First-principles data

orthorhombic discandium trisulfide (Sc$_2$S$_3$) (Fddd), under uniaxial strain of +1.6% in the [001] direction by DFT (PBEsol) (remark: doubtful) -> mean electron mass 0.42 m_e
MnB4 (Immm) by DFT (PBEsol) -> volume 7.2 Å³/atom; vs experimental value: MnB4 (C2/m): volume 7.33 Å³/atom (diffraction)
trigonal CuCoRhF$_6$ (P312), all spins aligned parallel by DFT (r2SCAN) -> volume 12.0 Å³/atom
cubic NaMoIn$_2$F$_6$ (Fm$\bar{3}$m) by DFT (r2SCAN) -> volume 15.8 Å³/atom
Lu2ScCuO6 (P-1) by revPBE0 -> computed band gap 2.73 eV
YGe2 (I41/amd), -1% biaxial strain in the (001) plane by PET-OMat-S (machine-learned potential) -> volume 21.7 Å³/atom
tetragonal Ba$_5$Hf$_4$Se$_{13}$ (I4/mmm) by hybrid DFT (HSE06) -> computed band gap 0.83 eV
MoNiAg2Al6 (Amm2), -3% uniaxial strain along [100], other dimensions held by DFT (r2SCAN) -> density of states within about 0.2 eV of the Fermi level 0.298 states/eV per atom, energy relative to the unstrained cell 9.338 meV/atom, uniaxial stress, positive in tension -6.911 GPa
tetragonal Ta$_3$Al$_4$ (I4/mmm) by PET-OMAD-S (machine-learned potential) -> volume 16.5 Å³/atom
W4Mo3 (I4/mmm), +2% uniaxial strain along [110], other dimensions held by DFT (PBEsol) -> energy relative to the unstrained cell 9.217 meV/atom, uniaxial stress, positive in tension 9.533 GPa
CaSnS2 (P4/nmm), started as Pmn21 by rMS-RPBEl -> energy relative to the P21/m structure 0.02 meV/atom
monoclinic Ag$_2$HgSiSe$_2$Te$_2$ (Pm), uniaxially strained by -3.6% along [001], zero transverse strain by MACE-MPA-0 (machine-learned potential) -> energy relative to the unstrained cell 6.961 meV/atom, uniaxial stress, positive in tension -2.117 GPa